Computed values

Within GGA-PBEsol, CuCo2Ni [P3m1] is found to have a mean carrier speed at the Fermi energy of 3.651 10⁵ m/s, a spin polarization ratio near the Fermi energy of -56.55 % and a maximum site-projected spin moment of 1.707 μ_B.
NiNb2S5 [Cmcm] (-1.5% biaxial strain in the (010) plane) was studied in PBE+D3(BJ), where its density of electronic states g(E) within roughly 0.4 eV on either side of the Fermi level equals 0.292 states/eV per atom, its E_strained − E_unstrained equals 4.380 meV atom⁻¹ and its avg. in-plane stress (+ = tension) equals -2.372 GPa.
8H-zinc sulphide (+4.5% uniaxial strain along [0001]) was studied in LDA, where its theoretical energy gap equals 2.06 eV. In the lab, unstrained ZnS (8H, P63mc) shows a band gap of 3.83 eV.
Nb7WCN5 [Amm2] was studied in GGA-PBE, where its lattice parameter a equals 6.234 angstrom, its unit cell dimension b equals 6.175 angstrom, its cell parameter along the c axis equals 8.672 angstrom, its mass density equals 9.115 g/cm³ and its mean NN distance equals 2.160 angstrom.
zincblende cadmium selenide was studied in GGA-PBEsol, where its cell volume per atom equals 28.0 Å3/atom. In experiments on CdSe (P63mc), the volume is 28.05 Å³/atom (diffraction).
Within r2SCAN+SOC, MoSiC2 [P3m1] (+3% biaxial strain in the (10-10) plane, other dimensions held) (remark: doubtful: the average over energy may be far from the value at the Fermi level itself, and can even change the other way) is found to have a density of electronic states g(E) within roughly 0.2 eV on either side of the Fermi level of 0.294 states/eV per atom.
Within MACE-MPA-0 (machine-learned potential), TaTi2W4Al [P4/mmm] is found to have a B0 of 185 GPa.
Within r²SCAN, KGe2Br5 [I4/mcm] is found to have a hole effective mass mh* harmonically averaged over directions of 2.098 m₀.
Within r²SCAN, HfVS4 [P-6m2] (spins ferromagnetic) is found to have a total magnetic moment per atom of 0.17 Bohr magnetons per atom.
β-Cu2P2O7 [C2/m] was studied in PBE+U+D3(BJ) (remark: not the ground state), where its maximum site-projected spin moment equals 0.762 μ_B.
Within EAM (force field), Fe2PtPd [P4/mmm] (-1% biaxial strain in the (100) plane) is found to have a cell volume per atom of 12.9 Å3/atom.
Within GGA-PBEsol, β1-trinickel silicide is found to have a cell volume per atom of 10.4 Å3/atom.
Within LDA, SrGa2TiO6 [R32] (on the lattice of SrAl2TiO6) is found to have an average electron effective mass of 1.12 m₀.
WTaS3Te [P3m1] was studied in PBE+D3(BJ), where its ΔHf equals -0.84 eV atom⁻¹.
Within r²SCAN, Al3AsSb2 [Imm2] is found to have a VRH shear modulus G of 35.95 GPa, a Young's modulus (Voigt–Reuss–Hill average) of 90.27 GPa, a Poisson's ratio (Hill) of 0.256, a calculated Vickers hardness (empirical relation) of 5.428 GPa and a polycrystalline longitudinal elastic wave velocity vl of 5.187 km/s.
Within GGA-PBEsol, Mg2TiGeO6 [R3] (+3.6% biaxial strain in the (0001) plane, other dimensions held) is found to have a hole effective mass mh* harmonically averaged over directions of 1.176 m₀, an E_strained − E_unstrained of 34.68 meV atom⁻¹ and an avg. in-plane stress (+ = tension) of 14.75 GPa.